Calculated properties

When SrZr2N2I4 in P21/m, #11 is calculated with r2SCAN+rVV10, the calculated band gap is 1.63 eV.
When MnMoO4 in I41md is calculated with r2SCAN+U, the net moment is 0.83 μB/atom.
When the manganese vanadium fluoride Mn2VF6 in P42/m, #84 is calculated with r2SCAN+U, the density is 2.48 g/cm³ and the energy above competing phases is 81 meV/atom.
We ran r2SCAN+rVV10 on Rb3Lu3Te2S4 in R-3m, #166 and found that its energy of formation is -1.90 eV/atom.
We ran LDA on Th3Fe in Cmcm and found that its calculated band gap is 0.00 eV.
When LiV2F7 in C2/c is calculated with r2SCAN+U, the mean voltage of taking out all its Li is 4.48 V.
When the silver zirconium chloride Ag2ZrCl6 in P-31c, #163 is calculated with r2SCAN+rVV10, the volume is 24.5 Å³/atom.
When Cs2MgCrF6 in P4/mmm is calculated with r2SCAN+U, the largest atomic moment is 3.22 μB, the magnetisation is 0.00 T and the lead of parallel spins over the best other order is -5 meV per magnetic atom.
We ran HSE06 on the lithium ruthenium oxide LiRuO3 in R3c, #161 and found that its volume is 9.6 Å³/atom.
Experiment gives CsB3O5 (P212121) a density of 3.357 g/cm³ (single crystal, calculated from X-ray cell). We ran r2SCAN on CsB3O5 in Cc, #9 and found that its density is 3.35 g/cm³, its energy above competing phases is -19 meV/atom and its cohesive energy is 6.31 eV/atom.
When antifluorite Rb2Se in Fm-3m is calculated with HSE06, the calculated band gap is 2.72 eV.
When the potassium manganese hydride KMnH3 in P63/mmc, #194 is calculated with r2SCAN, the energy of formation is -0.16 eV/atom.
We ran r2SCAN+U on LiFeAs2O7 in C2 and found that its calculated least direct gap is 3.18 eV.
We ran r2SCAN+U on the lanthanum manganese rhodium oxide LaMn3Rh4O12 in Im-3, #204 and found that its energy of formation is -1.77 eV/atom.
When the zirconium copper silicide Zr3Cu4Si4 in Immm, #71 is calculated with PBE, the volume is 15.1 Å³/atom.
In the lab, ZnGeN2 (Pna21) shows a volume of 11.40 Å³/atom (diffraction). When ZnGeN2 in Pmn21, #31 is calculated with PBE, the volume is 12.0 Å³/atom.
When the barium iron oxide Ba3FeO5 in Cm, #8 is calculated with r2SCAN+U (remark: the magnetic order is undecided), the largest atomic moment is 3.21 μB, the magnetisation is 0.29 T and the lead of parallel spins over the best other order is 1 meV per magnetic atom.
We ran HSE06 on SiS2 in P3121, #152 and found that its calculated band gap is 3.30 eV.
When Na2FeO4 in Fd-3m is calculated with r2SCAN, the density is 3.22 g/cm³, the energy above competing phases is 51 meV/atom and the cohesive energy is 4.02 eV/atom.
We ran G0W0@HSE06 on In3O4F in C2/m, #12 (start: HSE06) and found that its least direct gap by G0W0 from HSE06 is 3.59 eV and its excess of the least direct gap over the band gap by G0W0 from HSE06 is 0.48 eV.
Experimentally, Li2O (Fm-3m) has a formation enthalpy of -596 kJ/mol, or -2.06 eV/atom (298 K). We ran r2SCAN on the lithium oxide Li2O in P4/n, #85 and found that its energy of formation is -1.92 eV/atom.
When Mg2IrH7 in Fm-3m is calculated with PBE, the net moment is 0.00 μB/atom.
We ran r2SCANh on the magnesium zinc oxide Mg4ZnO5 in R-3m, #166 and found that its calculated least direct gap is 5.23 eV, its density is 4.33 g/cm³ and its energy above competing phases is 20 meV/atom.
When the thallium mercury chloride TlHgCl3 in Pnma, #62 is calculated with r2SCANh, the energy of formation is -0.99 eV/atom.